| crystal | symmetry | case | theory | remark | result | lab value |
|---|---|---|---|---|---|---|
| PbSnTi2O6 | P4/mmm, No. 123 | - | DFT (PBE) | without LO-TO splitting | maximum zone-center phonon frequency (no LO-TO splitting) 745 cm⁻¹ | - |
| rutile GeO2 | P42/mnm, No. 136 | +1% biaxial strain in the (001) plane | PET-OMat-S (machine-learned potential) | - | mean atomic volume 9.9 Å3/atom | unstrained GeO2 (P42/mnm): volume = 9.23 Å³/atom (diffraction) |
| WTeMoO9 | P3m1, No. 156 | +4.5% shear strain between [0001] and [1-100] | DFT (PBEsol) | doubtful | hole effective mass (harmonic mean over directions) 1.622 m₀ | - |
| InAlPAs | Pmm2, No. 25 | -0.5% uniaxial strain along [001] | DFT (PBEsol) | - | mean atomic volume 24.0 Å3/atom | - |
| MoCSi | I4mm, No. 107 | +2% biaxial strain in the (001) plane | DFT (PBEsol) | - | density of states N(E) averaged over approximately EF ± 0.2 eV 0.418 states/eV per atom; mean magnitude of the group velocity on the Fermi surface 4.325 10⁵ m/s; average of the two in-plane principal stresses (tension taken as positive) 7.341 GPa | - |
| WSe2 | - | sheet | HSE06@PBE | - | ionization potential 5.27 eV | - |
| Ti3Co3GeSi2 | P-6, No. 174 | +2.4% uniaxial strain along [1-100], other dimensions held | DFT-LDA | - | average nearest-neighbor distance ⟨dNN⟩ 2.390 angstrom; minimum distance from Si to its nearest neighbors 2.298 angstrom; largest Si–ligand distance in the first coordination shell 2.586 angstrom | - |
| CaCdFe5Zn5 | P3m1, No. 156 | - | WC | - | magnetic moment 0.92 Bohr magnetons per atom | - |
| Sr2AlTaO6 | C2/m, No. 12 | +3% uniaxial strain along [010] | DFT (PBEsol) | - | a 9.469 angstrom; b-axis length 5.670 angstrom; lattice constant c 5.478 angstrom; mass density 6.633 g/cm³; average nearest-neighbor distance ⟨dNN⟩ 2.085 angstrom; minimum distance from Ta to its nearest neighbors 1.973 angstrom | - |
| RbGeBr3 | Pm-3m, No. 221 | at 2 GPa | r2SCAN meta-GGA | - | mean atomic volume 30.9 Å3/atom | RbGeBr3 (Pna21) at ambient pressure: volume = 34.80 Å³/atom (diffraction) |
| Si3As4 | P31c, No. 159 | -2.4% biaxial strain in the (0001) plane | PET-MAD-S 1.6+D3(BJ) (machine-learned potential) | - | lowest ω_opt(Γ) (< 0 if imaginary) 58.61 cm⁻¹ | - |
| thortveitite-type Mg2As2O7 | - | - | DFT (PBEsol) | - | mean atomic volume 11.9 Å3/atom | volume = 11.77 Å³/atom (diffraction) |
| PtIrSi2 | Pmn21, No. 31 | +1% biaxial strain in the (001) plane | DFT (PBE) | - | calculated Eg 0.00 eV | - |
| NiClI | R3m, No. 160 | at 4 GPa | PBE+D3(BJ) | - | lowest ω_opt(Γ) (< 0 if imaginary) 119.5 cm⁻¹ | - |
| SnZrN2 | Ima2, No. 46 | - | DFT (PBEsol) | - | CBM effective mass 0.41 m₀ | - |
| CoSb2S4 | - | sheet | DFT (PBEsol) | - | density of states N(E) averaged over approximately EF ± 0.2 eV 0.423 states/eV per atom; spin polarisation near the Fermi level 77.85 %; largest atomic spin magnetic moment 0.897 μB | - |